Calculated properties

Compound  Symmetry  System  Theory  Result  expt.
Si3H  -  nanosheet, outermost H replaced by Cl  PBE0@PBE  calculated E_g (direct) 2.904 eV  -
tetragonal KInTe2  I4/mcm  -  r2SCAN  volume per atom 35 Å³/atom  volume 33.53 Å³/atom (diffraction)
monoclinic Pd3PtGe4  Pm  -  r2SCAN+rVV10  electronic density of states near the Fermi level (within about 0.4 eV) 0.251 states/eV per atom  -
zinc-blende cadmium selenide (110) surface  -  6.6 Å thick film  LDA  calculated energy gap 1.3 eV  bulk CdSe (sphalerite, F-43m): band gap 1.7 eV (300 K, direct)